Simulation summary

Crystal	Symmetry	Case	Theory	Remark	Result	measured
ScCoGe	Pnma	-	r²SCAN, from the optical spectrum	-	ωp,intra 1.51 eV	-
terbium monosulfide (TbS)	Pm-3m	-	r²SCAN	-	formation energy per atom -1.92 eV atom⁻¹	-
TiMoN2	R-3m	-	r²SCAN	-	mean atomic volume 9.7 A^3/atom	-
K2AgAu	Amm2	(110) surface plane	r²SCAN	-	surface energy γ 0.25 J/m^2	-
Gd2Mo3O12	C2/c	-	r²SCAN+U	-	density 5.63 g/cm^3; energy relative to competing phases -20 meV per atom	Gd2Mo3O12 (phase not stated): density 4.58 g/cm³ (single crystal)
Y2Ti2Co15	R-3m	-	r²SCAN	-	formation energy per atom -0.12 eV atom⁻¹	-
γ-copper pyrovanadate	-	-	r²SCAN+U	-	calculated energy gap 2.02 eV	Cu2V2O7 (C2/c): band gap 1.91 eV (optical absorption edge)
ordered Mg0.8Zn0.2S	R3m	-	r²SCAN	-	mean atomic volume 22.0 A^3/atom	-
ZnIn2SnP4	I-4	bands: hse06, direction: fastest, kelvin: 300, field: 100, length: 50, height: 0.5	ensemble Monte Carlo (on r²SCAN's valleys corrected by HSE06, with an input set by hand)	with an input chosen by hand	peak drift velocity vp of electrons 2.29 10⁷ cm/s; field strength at which the electron drift velocity rises to 90% of its maximum 8.7 kV/cm; field Ep at the maximum of the electron velocity-field characteristic 12 kV/cm; electron drift velocity reduction from E_peak to 2E_peak 23 %; electron drift velocity at 100 kV/cm 0.92 10⁷ cm/s; electron ⟨E⟩ at 100 kV/cm 0.822 eV	-
Na2SiOS2	Cmc2_1	-	HSE06+D3	-	mean atomic volume 19.0 A^3/atom	-
TiW2Ge6	C222	(010) surface plane	r²SCAN	-	surface energy γ 1.30 J/m^2	-
InAsO3	R3m	-	at 0 K, r²SCAN+rVV10	-	maximum rij^S 2.66 pm/V; largest product of refractive index cubed and clamped Pockels coefficient 16.7 pm/V; best-direction ratio of clamped n³r to the dielectric constant along the field 2.71 pm/V	-
TlFe2Cl6	P-31m	(20-21) surface plane	r²SCAN	-	surface energy γ 0.12 J/m^2	-
BiRuO5	P1	-	HSE	-	calculated smallest direct gap 1.26 eV; calculated energy gap including spin-orbit interaction 1.04 eV	-
ZrNb2C3	Immm	-	r²SCAN	-	mean atomic volume 11.8 A^3/atom	-
LiLuSe2	R-3m	-	r²SCAN	-	compression modulus 46 GPa	-
PdInSn2	Cmce	-	r²SCAN+rVV10	-	mean atomic volume 22.2 A^3/atom	-
NbVO4	C2/m	-	r²SCAN+U	-	compression modulus 178 GPa	-
CdGa4As4S	I-4	-	G0W0 with spin-orbit coupling	-	calculated energy gap 1.31 eV	-
YSc2N3	P-3m1	-	r²SCANh	-	magnetization M 0.00 μB/atom	-
Mn5Ge3	P63/mcm	-	r²SCAN	-	magnetization M 1.92 μB/atom	saturation moment per atom 1.56 μB (Mn5Si3 type)
Mn2V3O8	C2/m	-	r²SCAN+rVV10	-	mean atomic volume 10.6 A^3/atom	-
Pb2TeO5	C2/c	-	r²SCAN	-	r2SCAN phonon thermal conductivity in the a direction at 300 K from Boltzmann transport theory 1.25 W/m·K; BTE-calculated b-direction phonon thermal conductivity κph at 300 K in r2SCAN 1.25 W/m·K; phonon thermal conductivity along the c axis at 300 K from r2SCAN Boltzmann transport calculations 1.93 W/m·K; phonon mean free path at 50% cumulative lattice thermal conductivity at 300 K (BTE, r2SCAN) 3.1 nm; Tr(κL)/3 of the isotopically pure material at 300 K (BTE, r2SCAN functional) 1.41 W/m·K; four-phonon contribution to the total scattering rate of heat-carrying phonons at 300 K (BTE, r2SCAN) 16.2 %	-
Ni2HfSb	P6_3/mmc	-	the bands' velocities (r²SCAN, with PBEsol's spin-orbit correction)	-	ħω_p (r2SCAN, incl. any SOC correction) 3.32 eV	-